We ran PBEsol on SnSi₅Ge₆ (space group Pm, monoclinic) and found that its cell volume per atom is 22.3 A^3/atom.
We ran PBEsol on CoNiGeSi (space group Pmm2, orthorhombic) and found that its cell volume per atom is 11.8 A^3/atom.
We ran PBEsol on CeCuSb₂ (space group P4/nmm, tetragonal) and found that its cell volume per atom is 22.6 A^3/atom.
When antiferrodistortive SrTiO₃ is calculated with MACE-MPA-0 (machine-learned potential), the cell volume per atom is 12.2 A^3/atom. Experimentally, it has a volume of 11.84 Å³/atom (diffraction).
When Cs₄PF (space group Pmn2₁, orthorhombic) is calculated with PBEsol, the cell volume per atom is 43.7 A^3/atom.
We ran PBEsol on ZrTiNb₂B₈ (space group Cmmm, orthorhombic) and found that its cell volume per atom is 9.2 A^3/atom.
When SnPbTe₂ (space group P4/mmm, tetragonal) is calculated with r²SCAN+rVV10, the cell volume per atom is 33.0 A^3/atom.
When ScBiAlGaO₆ (space group R3, rhombohedral) is calculated with WC, the cell volume per atom is 11.0 A^3/atom.
When VTaS₄ (space group Cmmm, orthorhombic) is calculated with MACE-MPA-0 (machine-learned potential), the cell volume per atom is 19.0 A^3/atom.
When SiS2-type BeBr₂ is calculated with SevenNet-l3i5+D3(BJ) (machine-learned potential), the cell volume per atom is 25.7 A^3/atom. Experimentally, it has a volume of 26.77 Å³/atom (diffraction).
We ran PBE+D3(BJ) on NbOI₂ (space group C2, monoclinic) and found that its cell volume per atom is 26.6 A^3/atom.
When Li₂TaNbO₆ (space group R3, rhombohedral) is calculated with SevenNet-l3i5 (machine-learned potential), the cell volume per atom is 11.0 A^3/atom.
We ran PBEsol on Co₃Ga (space group P6₃/mmc, hexagonal) and found that its cell volume per atom is 11.0 A^3/atom.
When InGaSbAs (space group P3m1) is calculated with MACE-MPA-0 (machine-learned potential), the cell volume per atom is 30.2 A^3/atom.
We ran LDA on epsilon-CoSi and found that its cell volume per atom is 10.4 A^3/atom.
We ran MACE-MPA-0 (machine-learned potential) on WCo (space group P6̄m2, hexagonal) and found that its cell volume per atom is 13.3 A^3/atom.